Computed values

At the HSE06 level, HfO3Pb in R3m ((0001) in-plane biaxial strain of -1.5%) shows a strain along the (0001) plane normal of 1.249 %.
According to PET-OMAD-S (machine-learned potential), BeCdSe2 in Cm has a Hill shear modulus of 26.74 GPa, a Hill-averaged Young's modulus of 69.95 GPa, a polycrystalline Poisson's ratio ν (Hill average) of 0.308, a polycrystalline longitudinal sound velocity of 4.258 km/s, a S-wave velocity of the polycrystalline material of 2.243 km/s and a Debye temperature from elastic constants of 267.2 K.
At the HSE03 level, ordered Hf0.5Ti0.5Nb4 in Cmmm ((010) in-plane biaxial strain of +4.5%) shows a theoretical VBM–CBM gap of 0.00 eV.
At the TM level, CuPt in P4/nmm shows a near-Fermi-level density of states (DOS, window half-width ≈ 0.2 eV) of 0.786 states/eV per atom and a mean magnitude of the group velocity on the Fermi surface of 4.404 10⁵ m/s.
At the r2SCAN level, hexagonal BOs shows a density of 16.10 g/cm3, an average distance from each atom to its closest neighbor of 2.200 Å, a length of lattice vector a of 2.888 Å, a cell parameter along the c axis of 2.871 Å and a ⟨d⟩ from the Os site to its 6 NNs of 2.200 Å. In experiments on it, a = 2.876, c = 2.873 Å.
At the PET-MAD-S 1.6+D3(BJ) (machine-learned potential) level, Al2F8Mg in C2/m shows a cell volume per atom of 13.6 Å³ per atom.
According to SOGGA, BiSb3Ti4Zr4 in Amm2 has a theoretical VBM–CBM gap of 0.00 eV.
According to r2SCAN+D3(BJ), CsLi2RbSe4Zr in P2 has an E_f of -1.53 eV/atom.
According to PBEsol, AgFeNi in I4mm has a near-Fermi-level density of states (DOS, window half-width ≈ 0.2 eV) of 0.968 states/eV per atom, a mean magnitude of the group velocity on the Fermi surface of 3.038 10⁵ m/s, a spin polarization near the Fermi level of -67.40 %, a Hill shear modulus of 60.60 GPa, a Hill-averaged Young's modulus of 161.7 GPa and a c11 of 253.0 GPa.
According to r2SCAN, Pt2SSeTe2 in Pm has a cell volume per atom of 22.9 Å³ per atom.
According to PET-OMat-S (machine-learned potential), Al2InN3 in P3m1 (uniaxially strained by +2% along [0001]) has an energy relative to the unstrained structure of 5.071 meV per atom and a uniaxial stress (tension positive) of 6.664 GPa.
At the PBEsol level, AlCu2InO4 in C2/m shows an E_f of -1.62 eV/atom.
According to PBEsol, AuBa in R-3m (keeping the BaIr lattice) (remark: doubtful) has a near-Fermi-level density of states (DOS, window half-width ≈ 0.2 eV) of 0.716 states/eV per atom, a mean magnitude of the group velocity on the Fermi surface of 2.763 10⁵ m/s, a polarization-averaged intraband plasma energy of 1.913 eV and a Drude plasma energy ħω_p along the c axis of 2.438 eV.
At the SevenNet-0+D3(BJ) (machine-learned potential) level, As in R-3m shows a cell volume per atom of 29.6 Å³ per atom. In the lab, As (Cmce) shows a volume of 22.43 Å³/atom (diffraction).
According to r2SCAN+SOC, PbSiSn2 in P3m1 has a near-Fermi-level density of states (DOS, window half-width ≈ 0.2 eV) of 0.169 states/eV per atom.
At the HSE06 level, La2Sc2Ge2N in I4/mmm shows a minimum optical phonon frequency ω_min at the Γ point (imaginary modes negative) of 91.95 cm⁻¹.
At the r2SCAN level, Cd2SeTe3Zn2 in R3m (remark: without LO-TO splitting) shows a highest optical phonon frequency at Γ of 196 cm⁻¹.
At the PBEsol level, AuIrTi4 in P4/mmm shows a minimum optical phonon frequency ω_min at the Γ point (imaginary modes negative) of 69.51 cm⁻¹.
According to r2SCAN, BrHOPb in P63mc has an E_f of -1.18 eV/atom.
At the optB88-vdW level, Al5Rh4Ru in P4/mmm (remark: doubtful: it includes the strain energy of another functional's geometry) shows an E_f of -0.99 eV/atom.
According to rSCAN, Mo2N in P-31m (keeping the V2N lattice) has a near-Fermi-level density of states (DOS, window half-width ≈ 0.2 eV) of 0.547 states/eV per atom.
At the r2SCAN level, Mg2MoO8Sc2W in C2/m (remark: not the ground state; doubtful: two programs disagree under PBEsol) shows a maximum atom-resolved spin moment of 1.582 Bohr magnetons and a mixing energy relative to MgScMoO4 and MgScWO4 in the Imma structure of -73.40 meV per atom.
At the LDA level, AlC4Ca2 in I4/mmm shows a near-Fermi-level density of states (DOS, window half-width ≈ 0.2 eV) of 0.562 states/eV per atom.
According to r2SCAN, O8TiZn6 in Fm-3m (+1.5% [111] uniaxial strain, lateral dimensions fixed) has an average distance from each atom to its closest neighbor of 2.057 Å, a minimum first-shell distance around Ti of 1.968 Å and a longest Ti–X distance (X = first-shell neighbor) of 1.968 Å.